crystal	space group	case	method	remark	result	measured
In3Ga5TeSe7	P3m1, No. 156	-	HSE06+D3(BJ)	-	calculated maximum gap around the Fermi energy 0.487 eV; calculated occupied-unoccupied gap 0.487 eV	-
AlB2N3	P63mc, No. 186	-	HSE06	-	calculated maximum gap around the Fermi energy 5.172 eV; calculated occupied-unoccupied gap 5.172 eV	-
rhombohedral lithium niobate	R3c, No. 161	Sc-on-Li substitution (Sc_Li), 1-in-8 replacement	AK13	-	calculated maximum gap around the Fermi energy 3.419 eV; calculated occupied-unoccupied gap 0.000 eV	undoped LiNbO3 (R3c): optical gap = 3.83 eV (optical absorption)
Ba4GeBr4	C2/m, No. 12	-	HSE06	-	calculated maximum gap around the Fermi energy 0.852 eV; calculated occupied-unoccupied gap 0.852 eV	-
BeCdGeO4	I-4, No. 82	Pb-on-Ge substitution (Pb_Ge), 1-in-5 replacement	GW (G0W0@r2SCAN)	-	calculated maximum gap around the Fermi energy 3.621 eV; calculated occupied-unoccupied gap 3.621 eV	-
SrYBS4	P21/m, No. 11	neutral S-on-B antisite (S_B), 28-atom simulation cell	PBE0	doubtful	calculated maximum gap around the Fermi energy 1.904 eV	-
KO2Cl	Cmcm, No. 63	P-on-O substitution (P_O), P doping level: 12.5%	evGW0@r2SCAN	-	calculated maximum gap around the Fermi energy 3.472 eV; calculated occupied-unoccupied gap 3.472 eV	-
AgHg2GaSe4	I-42m	neutral Ga interstitial, 32-atom cell	r2SCAN	-	calculated maximum gap around the Fermi energy 0.393 eV; calculated occupied-unoccupied gap 0.000 eV	-
digallium pentatelluride	C2/m, No. 12	-	LDA	-	calculated maximum gap around the Fermi energy 0.429 eV; calculated occupied-unoccupied gap 0.429 eV	Ga2Te5 (I4/m): smallest direct gap = 1.36 eV (film, optical absorption corrected for scattering)
HfTiS4	P21/m, No. 11	neutral S vacancy (V_S) (next to 3 Ti), 36-atom simulation cell	N12	doubtful: the moment doesn't fit the electron count, so bands are partly filled on this k-mesh	calculated maximum gap around the Fermi energy 0.656 eV; calculated occupied-unoccupied gap 0.000 eV	-
LiAg3I4	I-42m, No. 121	neutral Li-on-Ag antisite (Li_Ag) (site 1 of 2), 32-atom simulation cell	HSE06	-	calculated maximum gap around the Fermi energy 3.185 eV; calculated occupied-unoccupied gap 3.185 eV	-
Ba2SiSSe3	P21/m	neutral Ba vacancy (11-fold site), 28-atom cell	r2SCAN	-	calculated maximum gap around the Fermi energy 2.968 eV; calculated occupied-unoccupied gap 0.000 eV	-
La2NiGaO6	C2/m, No. 12	neutral O vacancy (V_O) (site 2 of 2), 40-atom simulation cell	HSE06	-	calculated maximum gap around the Fermi energy 1.271 eV; calculated occupied-unoccupied gap 1.271 eV; maximum spin magnetic moment on a single atom 1.687 μ_B	-
ScAlN2	P3m1, No. 156	Ge-on-Al substitution (Ge_Al) (site 1 of 2), 1-in-8 replacement	B3PW91	-	calculated maximum gap around the Fermi energy 3.961 eV; calculated occupied-unoccupied gap 0.000 eV	-
Rb2Cu2TiS4	P42/mcm, No. 132	-	HSE06	-	calculated maximum gap around the Fermi energy 2.630 eV; calculated occupied-unoccupied gap 2.630 eV	band gap = 2.19 eV (optical absorption)
copper germanate	-	neutral O vacancy (V_O) (site 2 of 3) in a sheet, 30-atom simulation cell	HSE06	not the ground state; doubtful	calculated maximum gap around the Fermi energy 1.847 eV	-